Simulation summary

formula, space group, system, theory, remark, result, expt.
W₃GeSi₅, "Cm, No. 8", under uniaxial strain of +3% in the [010] direction, DFT-r2SCAN, -, volume 14 Å³ per atom, -
TiBiFe2O6, R3, -, DFT-PBE, -, net moment 0.0 μB per atom, -
hafnium germanate, "P4̄m2, No. 115", lattice fixed to that of HfSnO₄, HSE06@PBE, -, theoretical band gap 1.7 eV, -
MoPdGe, "P6̄2m, No. 189", (101̄0)-plane biaxial strain: -3%, PET-OMat-S (machine-learned potential), -, "energy relative to the unstrained cell 19.96 meV/atom; mean in-plane stress, positive in tension -6.944 GPa", -
B2 MgAg, Pm-3m, -, DFT-r2SCAN, -, density of states within about 0.2 eV of the Fermi level 0.269 states/eV per atom; mean Fermi velocity 13.24 10⁵ m/s, -
Ac₃Ge, "P6₃/mmc, No. 194", -, DFT-PBEsol, -, volume 33 Å³ per atom, -
BaCdAsF, "P4/nmm, No. 129", under uniaxial strain of +1% in the [001] direction, DFT-PBEsol, doubtful, mean electronic relative permittivity 8.548; long-wavelength refractive index (mean over directions) 2.924, -
Rb2S, Pnma, -, rSCAN, doubtful: it includes the strain energy of another functional's geometry, energy relative to the Fm-3m structure 15.78 meV/atom, -
KNa₄AuSb₂, "R3̄m, No. 166", -, DFT-PBEsol, -, density 4.129 g/cm³; mean distance to the nearest neighbour 3.016 Å; lattice constant a 5.324 Å; lattice constant c 28.09 Å; mean distance from the Au site to its 2 nearest neighbours 2.622 Å, -
Ge₃BrI₅, "P3m1, No. 156", -, DFT (LDA), -, energy of formation -0.7 eV per atom, -
nickel dioxide, "Fd3̄m, No. 227", -, DFT-PBE, -, density 4.743 g/cm³; mean distance to the nearest neighbour 1.886 Å; lattice constant a 7.979 Å; mean distance from the Ni site to its 6 nearest neighbours 1.886 Å, -
TiPt3SSe7, Pm, at 1 GPa, DFT (LDA), -, theoretical band gap 0.0 eV, -
γ-copper(I) iodide, -, -, revTPSS, -, volume 27 Å³ per atom, volume = 29.08 Å³/atom (diffraction)
Ge₂SbGaTe₅, "P3m1, No. 156", (0001)-plane biaxial strain: -3%, DFT (LDA), -, "density of states within about 0.2 eV of the Fermi level 0.358 states/eV per atom; energy relative to the unstrained cell 12.98 meV/atom; mean in-plane stress, positive in tension -2.691 GPa", -
TaCuAl₁₀, "R3̄, No. 148", "uniaxial [0001] strain of +2%, laterally clamped", DFT-PBEsol, -, "density of states within about 0.4 eV of the Fermi level 0.445 states/eV per atom; energy relative to the unstrained cell 3.460 meV/atom; uniaxial stress, positive in tension 3.366 GPa", -
ScSbSTe2, Cm, -, PET-OMAD-S (machine-learned potential), -, bulk modulus 23 GPa, -
Mg3Al2SnO8, Cm, -, HSE03, -, theoretical band gap 4.4 eV, -
NbSSe, -, "two-dimensional structure, isotropic in-plane strain of -0.75%", WC+SOC, -, theoretical band gap 0.0 eV, -
VNiSi, F-43m, -, DFT-PBE, doubtful: it includes the strain energy of another functional's geometry, energy of formation -0.3 eV per atom, -
cubic SrZrO3, Pm-3m, at 7.5 GPa, GW (G0W0 from PBE), -, theoretical band gap 5.0 eV, -
In₂GaAl₂N₅, "R3m, No. 160", -, PET-OMAD-S+D3(BJ) (machine-learned potential), -, energy of formation -0.7 eV per atom, -
MgCuO₂, "P4/mmm, No. 123", -, PBE+D3(BJ), -, lowest optical phonon at the zone centre (negative if imaginary) -220.1 cm⁻¹, -
titanium disulfide, "P6₃/mmc, No. 194", under uniaxial strain of -1.5% in the [0001] direction, rVV10, -, lowest optical phonon at the zone centre (negative if imaginary) 27.17 cm⁻¹, -
RbPbI2Br, Pmmm, at 2 GPa, DFT-PBEsol, -, volume 39 Å³ per atom, -